Simulation summary

LAK gives zinc-blende BP [No. 216] (remark: without LO-TO splitting) a highest Γ-point phonon frequency of 827 1/cm. When BP (F-43m) is measured, the highest zone-centre phonon is 794 cm⁻¹ (zinc blende, 300 K, Raman scattering).
r2SCAN0 gives Ag3CuS2 [I41/amd] an a-axis length of 8.721 Å and a c of 11.800 Å. Measurements on it find a = 8.671, c = 11.757 Å (diffraction).
vdW-DF2 predicts that sulvanite Cu3VS4 [P-43m] has an a-axis length of 5.583 Å. Experiment gives it a = 5.37 Å (cubic, primitive cell).
r²SCAN predicts that RbInS₂ [No. 15] has a calculated min. direct gap of 2.68 eV.